Computed values

LDA predicts that Mn1 Te1 (Cmc21, no. 36) (+2.4% biaxial strain in the (100) plane) has a net magnetization of 0.0 Bohr magnetons per atom.
BEEF-vdW predicts that rutile VO2 (P42/mnm, no. 136) (+2% uniaxial strain along [110], other dimensions held) has a net magnetization of 0.3 Bohr magnetons per atom.
PET-OMat-S (machine-learned potential) gives H6 Li2 Mg1 Zn1 (R3, no. 146) (at 3 GPa) a V/N of 8 Å3/atom.
LMBJ gives marcasite FeS2 (Pnnm) (+1.5% biaxial strain in the (001) plane) a computed minimum direct band gap of 2.220 eV.
TPSS predicts that YAl2 (P6/mmm) (+2% biaxial strain in the (0001) plane, other dimensions held) (remark: doubtful) has a total energy per atom referenced to zero strain of 10.25 meV atom⁻¹.
PBEsol gives As2 Ti1 Zr1 (R-3m, no. 166) an elastic Debye temperature θD of 401.1 K.
BEEF-vdW gives Al3 Cu1 (C2/m, no. 12) an electronic DOS in a window of about ±0.2 eV centered on the Fermi energy of 0.352 states/eV per atom and a mean magnitude of the group velocity on the Fermi surface of 11.11 10⁵ m/s.
r²SCAN predicts that As2 Bi6 La3 Sb1 (C2/m, no. 12) has an electronic DOS in a window of about ±0.4 eV centered on the Fermi energy of 0.545 states/eV per atom, a highest phonon frequency at q = 0 for the cell used in the calculation of 132.1 cm-1 and a LaBi2Sb–LaBi2As mixing energy (P4/mmm endmembers as reference) of 0.620 meV atom⁻¹.
PBEsol gives Al2NP (R3m) (on the lattice of Ga2NP) (remark: without LO-TO splitting) a highest-frequency Γ mode without LO–TO splitting of 690 cm-1.
r²SCAN gives Sc2SnSe4 (C2/m) a theoretical density of 4.686 g/cm³, a mean nearest-neighbor separation of 2.717 Å, a unit-cell edge length a of 15.37 Å, a cell length b of 3.937 Å, a c lattice constant of 6.744 Å and an angle β between the conventional lattice vectors a and c of 114.3 °.
PET-OMAD-S (machine-learned potential) gives Au4 In4 La1 Sc2 Y1 (C2/m, no. 12) a compression modulus of 81 GPa.
In experiments on unstrained Mo1 P2 (orthorhombic Cmc21), the band gap is 0 eV (metallic, no gap). LDA predicts that Mo1 P2 (Cmc21, no. 36) (+2% biaxial strain in the (100) plane) has a computed band gap of 0.0 eV.
PBEsol gives Li2 O1 (Fm-3m, no. 225) (+1% uniaxial strain along [001], other dimensions held) a mean nearest-neighbor separation of 1.992 Å, a shortest bond length from Li to its first coordination sphere of 1.992 Å and a longest Li bond length in the first coordination shell of 1.992 Å.
r2SCAN+D3(BJ) predicts that Ag1 Al1 Ta1 (Imma, no. 74) has an electronic DOS in a window of about ±0.4 eV centered on the Fermi energy of 0.495 states/eV per atom.
SOGGA predicts that Hf1 Zn1 (P4/nmm, no. 129) has a formation enthalpy of -0.2 eV per atom.
r²SCAN predicts that Rb2 S4 Sn1 Th1 (P2/m, no. 10) (remark: doubtful) has a reciprocal of the direction-averaged inverse hole effective mass of 0.567 m_0.